Calculated properties

Task: estimate the SevenNet-l3i5 (machine-learned potential) result for intermetallic Co$_{3}$Ir$_{6}$Ag$_{2}$Cu [Pm].
Answer: shear modulus (Hill average) 64.58 GPa, Young's modulus (Hill average) 176.8 GPa and highest zone-centre vibration of the computed cell 293.6 cm⁻¹

Task: estimate the DFT-PBE result for Al$_{3}$As$_{3}$GaInP$_{2}$ [Cm].
Answer: electron effective mass 0.10 m_e

Task: estimate the DFT-PBEsol result for a neutral C vacancy defect (site 8 of 8) in C$_{8}$Si$_{7}$Sn [Cm] (32-atom supercell) (remark: doubtful).
Answer: calculated gap between filled and empty levels 0.101 eV

Q: What does DFT-PBE give for AlGaO$_{6}$Te [P$\bar{4}$2$_{1}$m]?
A: The lattice constant a is 4.567 Å, the lattice constant c is 8.974 Å, the density is 5.682 g/cm³, the mean distance to the nearest neighbour is 1.933 Å and the shortest distance between two atoms is 1.904 Å.

Task: estimate the DFT-PBEsol result for InSc$_{2}$N$_{3}$ (indium scandium nitride) [Amm2].
Answer: lattice constant a 4.564 Å, lattice constant b 3.717 Å and lattice constant c 19.35 Å

Task: estimate the RPBE result for PdPtSbSn [P3m1] (remark: doubtful: it includes the strain energy of another functional's geometry).
Answer: formation energy -0.44 eV/atom

Task: estimate the DFT-PBEsol result for MnSiSb2 [P3m1].
Answer: magnetic moment 0.89 μB/atom

Task: estimate the PET-OMat-S (machine-learned potential) result for a Na-for-Ba substitution in Ba$_{2}$HfZrO$_{6}$ (barium hafnium zirconium oxide) [P4/mmm] (1-in-6 replacement).
Answer: substitution energy 4.15 eV

Task: estimate the PBE+D3(BJ) result for a Sc-for-Mo substitution (next to 6 Se) in Mo$_{2}$SSe$_{3}$ [P3m1] (1-in-8 replacement).
Answer: lattice constant a 3.281 Å, lattice constant c 12.48 Å, mean distance from the doped site to its 6 nearest neighbours 2.591 Å and change in volume per atom 1.611 %

Q: What does DFT-PBEsol give for a nanosheet of SSb$_{2}$SeTe (remark: doubtful)?
A: The electron affinity is 4.97 eV.

Q: What does DFT-PBEsol give for the (111) surface of Au3Cu [Pm-3m] (9.2 Å film)?
A: The mean distance to the nearest neighbour is 2.746 Å, the distance between the film's outermost nuclei is 6.930 Å and the shortest distance between two atoms is 2.714 Å.

Task: estimate the DFT-PBE result for a nanosheet of S$_{2}$Se$_{10}$Sn$_{4}$TaV.
Answer: density of states within about 0.4 eV of the Fermi level 0.307 states/eV per atom and energy of mixing from VSn2SSe5 and TaSn2SSe5 as such sheets -0.651 meV/atom

Task: estimate the DFT-PBEsol result for CaMgTe$_{2}$ (calcium magnesium telluride) [P3m1].
Answer: lowest optical phonon at the zone centre (negative if imaginary) 27.03 cm⁻¹, mean electronic relative permittivity 5.006, long-wavelength refractive index (mean over directions) 2.237 and birefringence (extraordinary less ordinary index) -0.009

Measurements on AuCuSn2 (P-3m1) find a = 4.26, c = 5.269 Å (single crystal, X-ray diffraction).
Task: estimate the DFT-PBE result for intermetallic AuCuSn$_{2}$ [P$\bar{3}$m1].
Answer: lattice constant a 4.310 Å, lattice constant c 5.335 Å, density 9.635 g/cm³, mean distance to the nearest neighbour 2.719 Å and shortest distance between two atoms 2.667 Å

Q: What does r2SCAN+D3(BJ) give for Al$_{2}$InGa$_{3}$N$_{6}$ (aluminum indium gallium nitride) [C2/m]?
A: The hole mass (harmonic mean over directions) is 0.546 m_e, the shear modulus (Hill average) is 151.3 GPa, the Young's modulus (Hill average) is 376.4 GPa, the highest zone-centre vibration of the computed cell is 721.9 cm⁻¹, the energy of mixing from InGaN2 and AlGaN2 in the R-3m structure is 58.78 meV/atom and the Poisson's ratio (Hill average) is 0.243.

Q: What does WC give for the (100) surface plane of GeO$_{4}$Sn [Cmmm] (6.5 Å thick film)?
A: The electron affinity is 7.19 eV.

Task: estimate the DFT-PBEsol result for SiSn [F$\bar{4}$3m].
Answer: lattice constant a 5.992 Å

Q: What does DFT-PBE give for a sheet of HfS2?
A: The electron affinity is 5.09 eV.

Task: estimate the DFT (LDA) result for the (110) surface plane of osbornite (NTi) (7.5 Å thick film).
Answer: density of states within about 0.2 eV of the Fermi level 0.512 states/eV per atom

As measured, Al2Te3 (phase not stated) has a band gap of 2.4 eV.
Q: What does HSE06@PBE give for Al$_{2}$Te$_{3}$ (aluminum telluride) [R3]?
A: The calculated widest gap near the Fermi level is 1.423 eV and the calculated gap between filled and empty levels is 1.423 eV.

Task: estimate the PET-MAD-S 1.6 (machine-learned potential) result for CsRbPdCl$_{6}$ (cesium rubidium palladium chloride) [F$\bar{4}$3m].
Answer: elastic Debye temperature 155.6 K

Q: What does DFT-PBEsol give for epsilon-NTi$_{2}$?
A: The density of states within about 0.2 eV of the Fermi level is 0.484 states/eV per atom.

Q: What does DFT-PBE give for B2 CoHf (remark: doubtful)?
A: The spin polarisation near the Fermi level is 12.81 %.

Q: What does DFT-PBEsol give for a neutral Ba vacancy defect in intermetallic BaHg [Pm$\bar{3}$m] (supercell size: 32 atoms, chemical potential limit: Ba-rich)?
A: The formation energy is 1.98 eV.